DFT results

Within PET-MAD-S 1.6 (machine-learned potential), La2Au2GePb (P3m1) is found to have a K0 of 67 GPa.

Within optB88-vdW, AlInGa2O6 (R3) is found to have a conduction-band effective mass of 0.26 m₀.

Within GGA-PBE, LaFeSn2 (Cmcm) is found to have a unit cell dimension a of 4.589 angstrom, a unit cell dimension b of 17.52 angstrom and a cell parameter along the c axis of 9.683 angstrom.

BaRu2P2 (I4/mmm) (same cell size and shape as BaRu2As2) was studied in DFT-LDA, where its calculated band-gap energy equals 0.0 eV.

Within PET-OMAD-S (machine-learned potential), Ga6PSb5 (Cm) is found to have a Voigt–Reuss–Hill shear modulus of 28.03 GPa, a Young's modulus E in the Hill approximation of 71.23 GPa, a ν (Hill average) of 0.271, an empirically predicted hardness HV of 4.233 GPa, a vL (polycrystal) of 4.048 km/s and a transverse wave speed cT in a polycrystalline solid of 2.270 km/s.

Within SevenNet-0+D3(BJ) (machine-learned potential), Zn2NCl (P3m1) (under biaxial strain of +1% in the (0001) plane) is found to have a lowest zone-center optical phonon frequency (negative if imaginary) of 59.37 1/cm.

ordered W0.25Mo0.75Si2 (C2/m) (under biaxial strain of -0.8% in the (001) plane) was studied in SevenNet-l3i5 (machine-learned potential), where its strain energy equals 1.713 meV per atom and its average of the two in-plane principal stresses (tension taken as positive) equals -2.524 GPa.

hcp Y (P63/mmc) was studied in GGA-PBEsol, where its atomic volume equals 31 A^3/atom. Measurements on it find a volume of 33.18 Å³/atom (diffraction).

Within r²SCAN, WAg (Cmmm) is found to have a ΔEf of 0.7 eV/atom.

Within GGA-PBEsol, InGa2Al3P6 (Cm) (+0.8% uniaxial strain parallel to [001]) is found to have a conduction-band effective mass of 0.34 m₀.

Hf2WSiC4 (P3m1) was studied in GGA-PBEsol, where its atomic volume equals 14 A^3/atom.

ordered In0.5Ga0.5N (P3m1) (-0.5% uniaxial strain parallel to [11-20]) was studied in MACE-MPA-0 (machine-learned potential), where its lowest zone-center optical phonon frequency (negative if imaginary) equals 100.7 1/cm.

ordered VGe0.5Sn0.5 (P3m1) was studied in DFT-LDA (remark: doubtful), where its density of states within about 0.2 eV of the Fermi energy equals 0.790 states/eV per atom.

TaNbMo4P6 (Cm) (under biaxial strain of -4.5% in the (100) plane) was studied in r²SCAN, where its unit cell dimension a equals 11.59 angstrom, its unit cell dimension b equals 6.158 angstrom, its cell parameter along the c axis equals 5.406 angstrom, its mass per unit volume equals 8.206 g/cm³, its mean nearest-neighbour distance equals 2.409 angstrom and its shortest Mo–neighbor distance in the first coordination shell equals 2.384 angstrom.

Within SCAN, Li2RhScO4 (P-3m1) (remark: doubtful: the cell isn't fully relaxed) is found to have an atomic volume of 12 A^3/atom.

Within MACE-MPA-0+D3(BJ) (machine-learned potential), alpha-trisilicon tetranitride (P31c) (+1% uniaxial strain parallel to [1-100]) is found to have a strain energy of 1.112 meV per atom and a uniaxial stress (tension positive) of 3.413 GPa.